Calculated properties

We ran HISS on the (110) surface of CsSnSb [C2/m] (8.4 Å film) and found that its electron affinity χ is 3.08 eV.
We ran HSE06 on a neutral nitrogen-site vacancy (next to 2 Ga, 1 Mg and 1 Sn) in monoclinic MgGaSnN₃ [Cc, monoclinic] (36-atom cell, chemical potentials of the pure elements) (remark: doubtful: it includes the strain energy of another functional's geometry) and found that its energy of formation is 3.10 eV.
When germanium at the oxygen position (site 2 of 4) in monoclinic CaAl₂O₄ [P2₁/m, monoclinic] (on 1 of 32 sublattice sites) is calculated with DD-r²SCANH, the theoretical width of the largest electronic gap close to E_F is 3.976 eV and the theoretical HOMO-LUMO gap is 3.976 eV.
We ran r2SCAN on sodium at the lithium position in tetragonal Li₂SrSnSe₄ [I4̄2m, tetragonal] (on 1 of 8 sublattice sites) and found that its substitution energy is 0.30 eV.
When BaIn2O4 [R-3m] is calculated with HSE06, the theoretical energy band gap is 2.34 eV. In the lab, BaIn2O4 (monoclinic, P21/c) shows a band gap of 2.8 eV (powder, diffuse reflectance).
When silicon at the aluminum position in triclinic Ag₂AlTeSe₄ [P1, triclinic] (on 1 of 4 sublattice sites) is calculated with HSE06, the electronic DOS in a window of about ±0.4 eV centered on the Fermi energy is 0.305 states/eV per atom.
We ran optPBE-vdW on the (001) surface of SrH4N2 [I41/amd] (5.5 Å film) and found that its electron affinity χ is 2.17 eV.
When a neutral gallium antisite on the cobalt site in orthorhombic ZrCoGa₂ [Cmcm, orthorhombic] (32-atom supercell) is calculated with r²SCAN+rVV10, the electronic DOS in a window of about ±0.4 eV centered on the Fermi energy is 0.368 states/eV per atom.